Simulation summary

According to vdW-DF3-opt1, SnSe2 [R-3m] (at 1.5 GPa) (remark: without LO-TO splitting) has a top zone-centre optical mode of 240 cm⁻¹. At the GAM level, Ba2NiSeO6 [Fm-3m] (remark: not the ground state) shows an average volume per atom of 13.4 Å³/atom. According to DFT-PBEsol, MgSiO3 [R32] (at 4 GPa) has a minimum optical phonon frequency ω_min at the Γ point (imaginary modes negative) of 228.0 cm⁻¹, a Tr(κ_L)/3 at 300 K of 19.94 W/(m·K), a lattice thermal conductivity κ_⊥ (normal to c) at 300 K of 17.86 W/(m·K), a c-axis lattice thermal conductivity at 300 K of 24.09 W/(m·K) and an isotopically pure lattice thermal conductivity κ_pure at 300 K, averaged over x, y and z of 20.19 W/(m·K). As measured, MgSiO3 (enstatite, Pbca) at ambient pressure has a thermal conductivity of 4.5 W/(m K) (298 K, average of literature measurements, mostly 20-35 C), a thermal conductivity of 4.34 W/(m K) (293 K) and a thermal conductivity of 4.47 W/(m K) (293 K). According to DFT-HSE06, MnP-type nickel germanide ((001) plane strained biaxially by -3%, remaining dimensions unchanged) (remark: without LO-TO splitting) has a top zone-centre optical mode of 309 cm⁻¹. According to WC, BaCoF6 [R-3m, rhombohedral] has a DOS within ~0.2 eV of E_F of 0.827 states/eV per atom, a spin polarisation of the electronic states near the Fermi level of -99.93 % and a highest spin moment of any atom of 0.763 μ_B. At the PET-OMAD-S (machine-learned potential) level, MnIr [Pmma, orthorhombic] (remark: not the ground state) shows an average volume per atom of 12.2 Å³/atom. Experimentally, MnIr (P4/mmm) has a volume of 13.53 Å³/atom (diffraction). According to PET-OMAD-S (machine-learned potential), InAl5As3P3 [P3m1, trigonal] ((0001) plane strained biaxially by -3%, remaining dimensions unchanged) has a minimum optical phonon frequency ω_min at the Γ point (imaginary modes negative) of 30.92 cm⁻¹. According to DFT-HSE06, strontium pyrotantalate (Sr2Ta2O7) [Cmcm, orthorhombic] (shear strain of +2.25% between the [100] and [001] directions) has a theoretical electronic band gap of 4.41 eV. As measured, unstrained Sr2Ta2O7 (Cmcm) has a band gap of 4.5 eV. At the DFT-r2SCAN level, Cd3PBrI2 [Pm] (+0.75% uniaxial strain along [010]) shows a longest center-to-vertex distance in the Br coordination polyhedron of 2.864 Å and an avg. transverse strain ε_T of -0.266 %. At the vdW-DF3-opt1 level, PdCu2Ag [P4/mmm, tetragonal] shows a DOS within ~0.2 eV of E_F of 0.254 states/eV per atom. According to DFT-r2SCAN, Sc2GeMoO8 [I-4, tetragonal] (remark: doubtful) has a directionally averaged hole effective mass (harmonic mean) of 2.825 m_e. According to SOGGA, Cd2Hg2Zn3Te7 [R3m, rhombohedral] has an average volume per atom of 31.2 Å³/atom. At the DFT-PBEsol level, FeSi-type RuSi [P213] shows an average volume per atom of 12.9 Å³/atom. At the DFT-PBEsol level, Ga3Al2N5 [Imm2] shows a static ε_r of 9.6. According to DD-RSH-CAM, Ca2ZnO3 [P2_1/m, monoclinic] has a theoretical electronic band gap of 6.23 eV. At the HLE17 level, SrBaTi2N4 [P4mm, tetragonal] (remark: doubtful) shows a directionally averaged hole effective mass (harmonic mean) of 1.017 m_e. At the r²SCAN+D4 level, KAgCdSeS [P-1, triclinic] shows a ⟨ε_∞⟩ of 4.689 and a static refractive index n(0) averaged over directions of 2.166. At the WC level, V2Fe3Al [P4/mmm] shows a total magnetic moment per atom of 0.15 μB per atom. According to DFT-PBEsol, Rb3TlCl4 [I4/mmm, tetragonal] has a directionally averaged hole effective mass (harmonic mean) of 0.631 m_e, a G_VRH of 8.33 GPa, an E_VRH of 21.68 GPa, an elastic stiffness coefficient c11 of 42.01 GPa and an elastic stiffness coefficient c12 of 6.18 GPa. According to r²SCAN+rVV10, InGeCrF6 [P3, trigonal] (-1.5% strain applied along the [11-20] axis) (remark: doubtful) has a total magnetic moment per atom of 0.33 μB per atom. According to DFT-HSE06, TaWN [P4/nmm, tetragonal] (remark: without LO-TO splitting) has a top zone-centre optical mode of 626 cm⁻¹. At the SevenNet-l3i5 (machine-learned potential) level, Ba2AlNbO6 [Fm-3m] shows a G_VRH of 86.72 GPa, an E_VRH of 220.4 GPa, a Poisson's ratio from the Hill-averaged bulk and shear moduli of 0.271, a longitudinal acoustic velocity (polycrystalline average) of 6.672 km s⁻¹, a transverse sound velocity v_t of the polycrystalline aggregate of 3.742 km s⁻¹ and an elastic Debye temperature θ_D of 525.2 K. According to r²SCAN+D3(BJ), TiSnS2Se2 [Pm] (at 6 GPa) has a DOS within ~0.2 eV of E_F of 0.195 states/eV per atom. At the DFT (LDA) level, SrOsRuO6 [P312] shows an average volume per atom of 13.1 Å³/atom.